With PBEsol, we obtain for TaW2Ti2 (I4/mmm) a formation energy of 0.00 eV atom⁻¹.
Calculations on CdGeIn4O8 (R3m) with r2SCAN yield a formation energy of -1.58 eV atom⁻¹.
With WC, we obtain for FePt2Hg (P4/mmm) (remark: doubtful: it includes the strain energy of another functional's geometry) a formation energy of -0.25 eV atom⁻¹.
Calculations on ordered Hf0.5Zr0.5SeTe (C2/m) with rev-vdW-DF2 (remark: doubtful: it includes the strain energy of another functional's geometry) yield a formation energy of -1.09 eV atom⁻¹.
Calculations on CaSn3PbS5 (Imm2) with r2SCAN+rVV10 yield a formation energy of -0.94 eV atom⁻¹.
With MACE-MPA-0 (machine-learned potential), we obtain for ordered In0.4Al0.6N (R-3m) a formation energy of -0.53 eV atom⁻¹.
With PBEsol, we obtain for AuSn (Pnma) a formation energy of -0.20 eV atom⁻¹. Measurements on AuSn (P63/mmc) find a formation enthalpy of -30.5 kJ/mol, or -0.158 eV per atom (at 273 K, by metal solution calorimetry).
Calculations on Ti3NbCN3 (Pmm2) with SevenNet-l3i5 (machine-learned potential) yield a formation energy of -1.40 eV atom⁻¹.
With vdW-DF3-opt2, we obtain for KGeSb (P3m1) a formation energy of -0.29 eV atom⁻¹.
Calculations on ordered In0.5Ga0.5Al2NAs2 (Cm) with AM05 (remark: doubtful: it includes the strain energy of another functional's geometry) yield a formation energy of -0.29 eV atom⁻¹.
With r2SCAN, we obtain for IrB4 (R-3m) a formation energy of 0.07 eV atom⁻¹.
With r2SCAN+rVV10, we obtain for W2MoPt (Pmmm) a formation energy of 0.12 eV atom⁻¹.
With r2SCAN, we obtain for Pb4MgS3Se2 (I4mm) a formation energy of -0.81 eV atom⁻¹.
Calculations on B4P2BiSb (P-4m2) with r2SCAN yield a formation energy of 0.21 eV atom⁻¹.
Calculations on Ga2AlAs3 (P-3m1) with MS1 yield a formation energy of -0.08 eV atom⁻¹.
With HSE06, we obtain for AlNbO4 (Cmmm) a formation energy of -2.86 eV atom⁻¹.
Calculations on BaCaPtAl (R3m) with AM05 yield a formation energy of -0.55 eV atom⁻¹.
With LDA, we obtain for ScTiV2P2 (I4mm) (remark: doubtful: it includes the strain energy of another functional's geometry) a formation energy of -1.16 eV atom⁻¹.
Calculations on Cu2AgB (R3m) with PET-OMat-S (machine-learned potential) yield a formation energy of 0.40 eV atom⁻¹.
Calculations on KGaO2 (Pna21) with LDA (remark: doubtful: it includes the strain energy of another functional's geometry) yield a formation energy of -2.06 eV atom⁻¹.
Calculations on Hf2TiAl (P4/mmm) with MACE-MPA-0 (machine-learned potential) yield a formation energy of -0.23 eV atom⁻¹.
Calculations on TaVCr4Ga2 (I4/mmm) with r2SCAN (remark: doubtful) yield a formation energy of -0.03 eV atom⁻¹.
Calculations on TiMoAgAl (Pmmm) with LDA (remark: doubtful: it includes the strain energy of another functional's geometry) yield a formation energy of -0.17 eV atom⁻¹.
With r2SCAN, we obtain for PbSi3 (C2/m) a formation energy of 0.28 eV atom⁻¹.